First-principles data

P-phase sodium metaniobate | r²SCAN | E$_{form}$ -2.74 eV atom⁻¹; vs measured: formation enthalpy = -1315.9 kJ/mol (298 K)
PdIn$_{14}$Ge$_6$S$_{28}$ in P-1 | r2SCANh | E$_{form}$ -0.56 eV atom⁻¹
BiMg$_3$Al$_5$Te$_9$ in P1 | HSE | calculated E$_g$ 2.61 eV
antifluorite magnesium methanide | r²SCAN | compression modulus 98 GPa; vs measured: bulk modulus = 87 GPa (cubic)
LiIrSi2O6 in C2/c | r²SCAN | G 71 GPa | Young modulus 183 GPa
cotunnite-type barium dichloride | r2SCAN+rVV10 | volume per atom 28.9 Å^3/atom; vs measured: volume = 29.24 Å³/atom (diffraction)
Ti$_2$TaGa$_2$C$_2$ in R-3m | r²SCAN | volume per atom 13.6 Å^3/atom
Bi3SbSe4S4 in Cm | vdW-DF-cx | volume per atom 25.4 Å^3/atom
silver(I) selenate (Ag$_2$SeO$_4$) in Fddd | the study of doping limits (r2SCAN, against HSE06's band edges) | n-type doping limit below the conduction band minimum 0.20 eV
LiPt8Cu15 in Fmmm | r²SCAN | density ρ 13.61 g cm⁻³ | energy above the convex hull of competing phases 22 meV per atom | cohesive energy (E$_{coh}$) 4.58 eV atom⁻¹ | density of states at the Fermi energy 0.42 per eV per atom
Ti$_3$B$_8$O$_6$N$_8$ in P-3 | r²SCAN | E$_{form}$ -2.02 eV atom⁻¹
Ba$_2$Ta$_7$O$_8$S$_2$ in I4/mmm | r²SCAN | density ρ 9.94 g cm⁻³ | energy above the convex hull of competing phases 22 meV per atom | cohesive energy (E$_{coh}$) 7.03 eV atom⁻¹ | density of states at the Fermi energy 0.14 per eV per atom